Compound & Space group & Case & observed & Method & Remark & Calculated band gap Eg [eV] \\
\hline
Mn5Co6Si & Immm & - & - & DFT-HSE06 & - & 0.00 \\
GeSi6C & R3m & - & - & MS-PBEl & - & 0.00 \\
Ti3ZrO & Pm-3m & - & - & DFT-HSE06 & - & 0.00 \\
Sr3MnN3 & P63/m & (0001) slab, t_film = 13.0 Å & - & vdW-DF & - & 0.00 \\
VGeSb & P4/nmm & (100) slab, t_film = 9.0 Å & - & DFT-PBEsol & - & 0.00 \\
HgZnS2 & Cm & - & - & HISS & - & 1.96 \\
CaS2 & Immm & - & - & DFT (LDA) & - & 0.00 \\
BaMgF4 & Cmc21 & (010) surface, 21.9 Å film & bulk BaMgF4 (Cmc21): optical gap 9.5 eV (absorption onset from transmission and excitation spectra) & DFT-r2SCAN & - & 7.62 \\
PuSb2 (plutonium diantimonide) & Cmce & - & - & HSEsol & - & 0.00 \\
Ga2SnBi2 & I4/mmm & - & - & DFT-HSE06 & - & 0.00 \\
Sr2Ag & - & (101)-oriented film, thickness ≈ 10 Å, Ba substituted for the outermost Sr & - & DFT-HSE06 & - & 0.00 \\
ScNbGe & - & (001)-oriented film, ≈7-Å-thick layer, indices in the ordered crystal's lattice basis & - & WC & - & 0.00 \\
MgIr4 & I4/m & (110) surface, 12.9 Å film & - & DFT (LDA) & - & 0.00 \\
AsTe2 & P-3m1 & (10-10) surface, 14.3 Å film & - & DFT-HSE06 & - & 0.00 \\
WSe3 (tungsten triselenide) & Cmcm & - & - & DFT-HSE06 & - & 0.00 \\
Ca3SiS & Imma & - & - & DFT-HSE06 & - & 1.10 \\
Ag2TlAsS4 & I222 & (010) slab, t_film = 13.6 Å & - & DFT-PBEsol & doubtful: the cells may differ in a second way, such as a distortion that only some of them made, so their differences needn't come from the stated change & 0.81 \\
BaGaTaO5 & C2/c & (110) slab, t_film = 10.7 Å & - & HSE12 & - & 5.69 \\
Pd2AgCu3 & - & (101)-oriented film, film thickness ~8 Å, {310}-oriented with respect to the parent cubic axes & - & DFT-r2SCAN & - & 0.00 \\
TaVCrC2 & R3m & (11-20) slab, t_film = 8.9 Å & - & WC & - & 0.00 \\
Nb2MoGe6 & C222 & (001) slab, t_film = 13.4 Å & - & DFT-HSE06 & - & 0.00 \\
KAsF6 (potassium hexafluoroarsenate) & R-3m & - & - & DFT-HSE06 & - & 8.09 \\
Hf2NiCu3Ga2 & P3m1 & (11-20) slab, t_film = 6.2 Å & - & DFT-r2SCAN & - & 0.00 \\
Bi5Sb7 & - & (010)-oriented film, ~13 Å slab cut parallel to {11-20} of the hexagonal parent structure, with P occupying the outermost Sb sites & - & HISS & - & 0.50 \\
Nb4WSi3 & I4/mcm & - & - & HISS & - & 0.00 \\
CdZrF6 (cadmium hexafluorozirconate) & Fm-3m & (001) slab, t_film = 4.2 Å & - & GW (G₀W₀@r²SCAN) & - & 9.51 \\
K2MoCl4Br2 & C2/m & - & - & HISS & - & 2.19 \\
MnAu8Cu2 & C2/m & (001) slab, t_film = 12.1 Å & - & DFT-r2SCAN & - & 0.00 \\
BeCdZnTe3 & P3m1 & (11-20) slab, t_film = 4.3 Å & - & GLLB-SC & - & 3.75 \\
Ti2Pt3Cu3 & R32 & (10-10) slab, t_film = 8.1 Å & - & DFT-HSE06 & - & 0.00 \\
Hf2PtNiSi2 & R3m & (11-20) slab, t_film = 4.2 Å & - & HSE12s & - & 0.36 \\
SnTe & Pnma & sheet, 3 layers & SnTe (ferroelectric distorted rock salt, 1 unit cell thick, Fm-3m): band gap 1.5 eV (few layers, film, 0.63 nm, (001) face, 4.7 K, scanning tunneling spectroscopy) & r²SCAN+rVV10 & - & 0.64 \\